Computed values

Within r2SCAN+SOC, ScAu2Sn (I4/mmm) is found to have a formation energy of -0.59 eV/atom.
Within DFT-PBEsol, La3In2Ga (P-3m1) is found to have a density of states within about 0.2 eV of the Fermi level of 0.626 states/eV per atom.
beta-tellurium trioxide (+1.6% biaxial strain in the (10-10) plane, other dimensions held) was studied in rMS-RPBEl, where its calculated band gap equals 1.19 eV. In the lab, unstrained TeO3 (VF3-type rhombohedral (phase I, beta-TeO3), R-3c) shows a band gap of 3.25 eV (powder).
Within MACE-MPA-0 (machine-learned potential), La2CoRh2Ni (C2/m) (-0.8% uniaxial strain along [010]) is found to have a volume of 17.9 Å³/atom.
Within PET-OMat-S (machine-learned potential), TaPtTl (F-43m) (remark: without LO-TO splitting) is found to have a highest zone-center phonon frequency of 164 cm-1.
Mg2AgAlSe4 (I-42m) was studied in HISS, where its bulk modulus equals 54 GPa.
Ga4As2BiP (I-4) was studied in MN12-SX, where its calculated band gap equals 0.61 eV.
RbHS (rubidium hydrosulfide) (I4mm) was studied in DFT-HSE06, where its calculated smallest direct gap equals 3.891 eV.
Within DFT-r2SCAN, GeTe2 (germanium ditelluride) (Fdd2) (+1.5% biaxial strain in the (001) plane) is found to have a lowest optical phonon at the zone centre (negative if imaginary) of 12.59 cm⁻¹.
CsScSeTe (R3m) (on the lattice of CsYSeTe) was studied in GW (G₀W₀@HSE06), where its calculated smallest direct gap equals 2.859 eV.
Within PET-OMAD-S (machine-learned potential), MgNi3Sc4 (Im-3m) is found to have a transverse speed of sound in a polycrystal of 3.118 km/s and an elastic Debye temperature of 405.8 K.
CdMg2SeTe2 (I-4m2) was studied in DFT-HSE06, where its mean electron effective mass equals 0.16 m_e.
Within HISS, MnFe5 (F-43m) (at 5 GPa) is found to have a largest spin moment on one atom of 4.120 μB.
Within MACE-MPA-0 (machine-learned potential), MgZnCdBeSe4 (I-4) is found to have a volume of 24.1 Å³/atom.
Ba2ZrPbO6 (Fm-3m) was studied in DFT (LDA), where its static dielectric constant equals 45.2.
HgSnGaF6 (P3) was studied in rVV10, where its formation energy equals -2.16 eV/atom.
Within DFT-r2SCAN, InBiO2 (P63/mmc) (-2.4% biaxial strain in the (11-20) plane) is found to have a volume of 16.4 Å³/atom.
Hg5Se4Te (R3m) (+1.2% uniaxial strain along [0001]) was studied in SevenNet-0 (machine-learned potential), where its lowest optical phonon at the zone centre (negative if imaginary) equals 14.14 cm⁻¹.
Within DFT-r2SCAN, AlGa (Cm) (remark: doubtful: two programs disagree under PBEsol) is found to have an energy of mixing from Ga and Al in the R-3m structure of -40.94 meV/atom.
Within DFT-PBEsol, IrNiCu (I4mm) (at 2.5 GPa) (remark: without LO-TO splitting) is found to have a highest zone-center phonon frequency of 272 cm-1.
Within PBEsol+SOC, YSc2InN4 (Cmmm) (+0.5% biaxial strain in the (001) plane) is found to have a calculated smallest direct gap of 0.733 eV.
KGaS3 (Cmc21) was studied in DFT-PBEsol (remark: doubtful), where its mean electronic relative permittivity equals 8.368 and its long-wavelength refractive index (mean over directions) equals 2.893.
MoSn3S6Se2 (C2/m) was studied in rev-vdW-DF2, where its volume equals 24.6 Å³/atom.
Within DFT-r2SCAN, PdWP2 (P63/mmc) is found to have a density of states within about 0.2 eV of the Fermi level of 0.213 states/eV per atom.
Fe3Cu4Ga (P4/mmm) was studied in SevenNet-0 (machine-learned potential) (remark: without LO-TO splitting), where its highest zone-center phonon frequency equals 263 cm-1.
BaZrO3 (barium zirconate) (I4/mcm) (+3% shear strain between [110] and [001]) was studied in DFT-r2SCAN (remark: without LO-TO splitting), where its highest zone-center phonon frequency equals 796 cm-1. In experiments on unstrained BaZrO3 (cubic perovskite, Pm-3m), the highest zone-centre phonon is 516 cm⁻¹ (single crystal, infrared reflectivity with Kramers-Kronig analysis).
Within DFT-r2SCAN, Ti2AgZnGa2 (P-6m2) (at 12 GPa) is found to have a volume of 14.5 Å³/atom.
Within DFT (LDA), Pb2Te3 (R-3m) (remark: without LO-TO splitting) is found to have a highest zone-center phonon frequency of 115 cm-1.
TaNb2W2Ru (Cmmm) was studied in PET-OMAD-S (machine-learned potential), where its volume equals 16.2 Å³/atom.
Au2CuSbS4 (I-42m) was studied in DFT-r2SCAN, where its density of states within about 0.2 eV of the Fermi level equals 0.258 states/eV per atom.
La6Al2O (Fm-3m) (-0.75% uniaxial strain along [110]) was studied in DFT-r2SCAN, where its lowest optical phonon at the zone centre (negative if imaginary) equals 16.81 cm⁻¹.
Within MACE-MPA-0 (machine-learned potential), YInSTe (R3m) is found to have a shear modulus (Hill average) of 8.42 GPa, a Young's modulus (Hill average) of 21.22 GPa, an elastic constant C11 of 54.15 GPa, an elastic constant C12 of 13.42 GPa, an elastic constant C13 of 6.13 GPa and an elastic constant C33 of 11.45 GPa.